Simulation summary

We ran vdW-DF3-opt1 on C2F4 [P21/c] and found that its atomic volume is 12.0 A^3/atom.

When AlGa2Zr [I-4m2, #119] is calculated with DFT (PBEsol), the calculated energy band gap is 0.00 eV.

When Au5Ca [F-43m, #216] (lattice parameters set to SrAu5 values) is calculated with r2SCAN meta-GGA, the orientationally averaged unscreened plasma frequency is 4.487 eV and the ⟨ρλ⟩ (orientational average) is 20.29 10⁻¹⁶ Ω m².

We ran HSE12s on Al3VZr2 [R-3m, #166] and found that its density of states N(E) averaged over approximately EF ± 0.2 eV is 0.406 states/eV per atom, its spin polarization around the Fermi energy is 24.17 % and its largest local spin magnetic moment μ_spin is 2.280 μ_B.

We ran r2SCAN meta-GGA on SrPbO3 (strontium plumbate) [C2/m, #12] and found that its heat of formation is -1.86 eV per atom. In experiments on SrPbO3 (Pnma), the formation enthalpy is -949.4 kJ/mol, or -1.968 eV/atom (powder, 298.15 K, isoperibol solution calorimetry in 6M HCl).

When Nb3CoIr2Al6 [Cmmm] is calculated with HISS, the atomic volume is 14.5 A^3/atom.

When AgSe2Tl [R-3m, #166] is calculated with MACE-MPA-0 (machine-learned potential), the lowest ω_opt(Γ) (< 0 if imaginary) is 30.11 cm⁻¹.

We ran PBEsol+DMFT on Al2Fe3GaNi3Ta3 [Imm2, #44] and found that its largest local d moment surviving at long times in the paramagnet is 0.762 μ_B, its largest instantaneous d-shell magnetic moment is 1.811 μ_B and its quasiparticle mass renormalisation is 1.773.

We ran GFN1-xTB (tight binding) on In6NP4As [P3m1] (at 0.5 GPa) and found that its atomic volume is 25.0 A^3/atom.

When Ba2Sr2Ti2Te7Se [P1] is calculated with DFT (PBEsol), the incompressibility is 27 GPa.

We ran r2SCAN meta-GGA on Cs2NbO4Rb [I-42m, #121] and found that its atomic volume is 26.5 A^3/atom.

When Al2In2N3P [P3m1, #156] is calculated with DFT (PBEsol), the atomic volume is 14.7 A^3/atom.

We ran DFT (PBEsol) on LaO6Ra2Sb [R-3, #148] (uniaxially strained by +0.75% along [11-20]) and found that its lowest ω_opt(Γ) (< 0 if imaginary) is 21.53 cm⁻¹, its average electronic part of the relative permittivity is 4.476 and its n_avg (long-wavelength limit, mean over directions) is 2.116.

When Ge2NiPtTi2 [R3m, #160] (uniaxially strained by +1% along [0001]) is calculated with DFT (PBEsol), the lowest ω_opt(Γ) (< 0 if imaginary) is 110.2 cm⁻¹.

We ran PET-MAD-S 1.6 (machine-learned potential) on CGaZr2 [R-3m, #166] and found that its incompressibility is 127 GPa.

When HIN2Sr4 [R-3m, #166] is calculated with r2SCAN meta-GGA, the ρ is 4.498 g/cm3, the mean distance to the closest neighbouring atom is 2.759 Å, the a is 3.922 Å, the c is 42.11 Å and the avg. 1NN shell distance (Sr site) is 2.708 Å.